First-principles data

When trigonal tellurium (P3_121) is calculated with DFT-PBE (remark: without LO-TO splitting), the highest phonon wavenumber at q = 0 (without LO–TO splitting) is 130 cm⁻¹. Measurements on it find a highest zone-centre phonon of 142 cm⁻¹ (Raman).

We ran SCAN on Al3As6Ga4P (R3m) (P = 3 GPa) and found that its calculated VBM–CBM gap is 1.28 eV.

We ran PBE0@PBE on Mg2CdZnSe4 (P3m1) and found that its calculated minimum direct band gap is 2.934 eV.

We ran DFT-PBEsol on HfO6Pb2Ti (Imm2) and found that its mh* (harmonic average over directions) is 0.492 mₑ.

When Mo2N5Si2V (R3m) (-0.75% strain applied along the [0001] axis) is calculated with DFT (r2SCAN), the near-Fermi-level density of states (DOS, window half-width ≈ 0.2 eV) is 0.423 states/eV per atom.

We ran DFT-PBE on rocksalt tin telluride (Fm-3m) (biaxially strained by +2% in the (001) plane, cell otherwise fixed) and found that its E(ε) − E(0) is 9.007 meV/atom and its mean in-plane normal stress in the tension-positive convention is 2.032 GPa.

When Cd2MgS4Zn (P3m1) (-1% strain applied along the [1-100] axis) is calculated with BLYP, the effective mass of electrons is 0.18 mₑ.

We ran DFT-PBEsol on Mg14SnSb (Amm2) and found that its cell volume per atom is 22.8 Å3/atom.

When Al2InO6Sc (I-42m) (in the unit cell of YScAl2O6) is calculated with DFT-PBE, the mh* (harmonic average over directions) is 0.976 mₑ.

When Pt2Si (P-62m) (+3% uniaxial strain along [1-100]) is calculated with DFT-PBEsol, the near-Fermi-level density of states (DOS, window half-width ≈ 0.2 eV) is 0.195 states/eV per atom, the E(ε) − E(0) is 3.156 meV/atom and the σ (uniaxial, tension positive) is 2.583 GPa.

When C2CrTi (R-3m) (+1% strain applied along the [11-20] axis) is calculated with DFT-PBE (remark: doubtful), the near-Fermi-level density of states (DOS, window half-width ≈ 0.2 eV) is 0.524 states/eV per atom, the ⟨vF⟩ is 2.707 10⁵ m/s, the E(ε) − E(0) is 1.337 meV/atom and the σ (uniaxial, tension positive) is 4.466 GPa.

We ran DFT-PBEsol on Co4NbTi (R-3m) and found that its heat of formation is -0.28 eV per atom.

When O2SeSr3 (P-3m1) is calculated with AM05, the mh* (harmonic average over directions) is 0.604 mₑ.

We ran DFT-PBEsol on cubic lead hafnate and found that its heat of formation is -2.63 eV per atom.

We ran PET-MAD-S 1.6 (machine-learned potential) on MoNb4W3 (Pm) and found that its lowest zone-centre optic mode frequency (negative when imaginary) is 82.76 cm⁻¹.

When GeN8Si5 (I-4) (+1% biaxial strain parallel to (110)) is calculated with GFN1-xTB (tight binding), the effective mass of electrons is 0.88 mₑ.

When CoCs2Na3O4 (Ibam) is calculated with PBE+U, the cell volume per atom is 19.4 Å3/atom.

We ran DFT-PBE on CdInAlO4 (R3m) (+6.75% shear strain between [11-20] and [0001]) and found that its effective mass of electrons is 0.20 mₑ.

When a two-dimensional (2D) nanosheet of cesium fluoride is calculated with hybrid DFT (HSE06), the calculated minimum direct band gap is 5.905 eV.

When NbSSe3W (P3m1) (+2% biaxial strain parallel to (0001)) is calculated with PBE+D3(BJ), the near-Fermi-level density of states (DOS, window half-width ≈ 0.2 eV) is 0.503 states/eV per atom, the E(ε) − E(0) is 10.28 meV/atom and the mean in-plane normal stress in the tension-positive convention is 4.193 GPa.

We ran DFT (LDA) on thortveitite-type manganese pyrophosphate and found that its unit-cell parameter a is 6.554 Å, its lattice constant b is 8.445 Å, its unit-cell edge length c is 4.513 Å, its density is 3.867 g/cm3, its average nearest-neighbor distance is 1.637 Å and its ∠(a, c) of the conventional cell is 102.7 °. As measured, it has a = 6.62, b = 8.578, c = 4.538 Å (powder, 296 K, X-ray diffraction, on the paper's own axes) and a density of 3.707 g/cm³.

When CaCl2-type calcium bromide is calculated with MACE-MPA-0 (machine-learned potential) (remark: doubtful), the cell volume per atom is 34.7 Å3/atom. When it is measured, the volume is 32.74 Å³/atom (diffraction).

We ran DFT-PBE on RhCo4Ni2 (R3m) (+3% biaxial strain in the (0001) plane, other dimensions held) and found that its average nearest-neighbor distance is 2.522 Å, its shortest Rh–neighbor distance in the first coordination shell is 2.625 Å and its first-shell Rh bond distance (max.) is 2.657 Å.

We ran BLYP on B4MoTh (Cmmm) and found that its near-Fermi-level density of states (DOS, window half-width ≈ 0.4 eV) is 0.354 states/eV per atom.

We ran HSE06@PBE on Cd3S4Zn (Cm) (+3% strain along the [001] axis, no transverse cell relaxation) and found that its calculated minimum direct band gap is 2.174 eV.

We ran DFT-PBE on antiperovskite CCo3Mg and found that its maximum site-projected spin moment is 0.401 μ_B, its Drude plasma energy ħω_p averaged over directions is 2.746 eV and its ⟨ρλ⟩ (orientational average) is 16.32 10⁻¹⁶ Ω m².

We ran DFT-PBEsol on AlAs2Ga (P3m1) (-1.6% biaxial strain parallel to (0001)) and found that its lowest zone-centre optic mode frequency (negative when imaginary) is 58.68 cm⁻¹.

We ran PET-OMAD-S+D3(BJ) (machine-learned potential) on InN4ScY2 (P2/m) (remark: without LO-TO splitting) and found that its highest phonon wavenumber at q = 0 (without LO–TO splitting) is 594 cm⁻¹.

When CoAg (P3m1) (-0.5% biaxial strain in the (0001) plane) is calculated with DFT-PBEsol, the near-Fermi-level density of states (DOS, window half-width ≈ 0.2 eV) is 0.542 states/eV per atom, the ⟨vF⟩ is 5.059 10⁵ m/s, the spin polarisation near the Fermi level is -45.23 %, the maximum site-projected spin moment is 1.772 μ_B, the E(ε) − E(0) is 0.763 meV/atom and the mean in-plane normal stress in the tension-positive convention is -1.702 GPa.

We ran DFT-PBE on GeO6Si2 (C2) (+0.5% biaxial strain parallel to (001)) and found that its E(ε) − E(0) is 0.013 meV/atom and its mean in-plane normal stress in the tension-positive convention is 0.379 GPa.

We ran DFT-PBEsol on carbon (Fd-3m) and found that its unit-cell parameter a is 3.558 Å, its density is 3.544 g/cm3 and its average nearest-neighbor distance is 1.540 Å. Experimentally, C (Fd-3m) has a = 3.57 Å (diamond, natural diamond) and a density of 3.52 g/cm³ (diamond, 300 K).

We ran DFT-PBEsol on Al4Ir2NiPt (Pm) and found that its cell volume per atom is 13.6 Å3/atom.